Computed values

CaF$_{2}$, (111)-oriented film, thickness of about 13 Å, with substitution of the outermost F by Cl by GGA-PBE => E$_{vac}$ − E$_{CBM}$ 3.0 eV
orthorhombic HfO$_{3}$Sr(100) surface (Pnma), 11.6 Å thick layer by vdW-DF-C09 => E$_{vac}$ − E$_{CBM}$ 1.8 eV
trigonal AsBrPt (P3m1), 2D form, 1L nanosheet by GGA-PBEsol (remark: doubtful) => E$_{vac}$ − E$_{CBM}$ 3.8 eV
3R-MoTe2 (R3m), sheet, 2 layers by rev-vdW-DF2 (remark: doubtful) => E$_{vac}$ − E$_{CBM}$ 4.0 eV; vs lab value: MoTe2 (P63/mmc): electron affinity 4.14 eV (film, 5.6 nm, UPS valence edge combined with the Tauc gap)
monoclinic NbO$_{4}$Y(001) surface (P2/c), 10.5 Å thick layer by PBE0@PBE => E$_{vac}$ − E$_{CBM}$ 2.5 eV
α-quartz GeO$_{2}$(0001) surface (P3$_{2}$21), 7.6 Å thick layer by HSE06@PBE => E$_{vac}$ − E$_{CBM}$ 5.2 eV
zinc-blende Si$_{0.5}$Ge$_{0.5}$(110) surface, 7.8 Å film with H-terminated surfaces by r2SCAN meta-GGA => E$_{vac}$ − E$_{CBM}$ 3.3 eV
tetragonal GeO (P4/nmm), 2D form, 2-layer by r²SCAN+rVV10 => E$_{vac}$ − E$_{CBM}$ 3.4 eV
orthorhombic ordered W$_{0.5}$Mo$_{0.5}$O$_{3}$ (Pmn2$_{1}$), 2D form, 2-layer by HSE06@PBE => E$_{vac}$ − E$_{CBM}$ 7.1 eV
wurtzite AlAs (P63mc), (10-10) surface, 10.4 Å film by SCAN => E$_{vac}$ − E$_{CBM}$ 3.8 eV; vs lab value: AlAs (F-43m): electron affinity 3.5 eV (approximate value)
BrClN$_{2}$Zr$_{2}$, 2D form by PW91 (remark: doubtful) => E$_{vac}$ − E$_{CBM}$ 5.0 eV
MoSe2, sheet by HSE06 hybrid DFT => E$_{vac}$ − E$_{CBM}$ 3.8 eV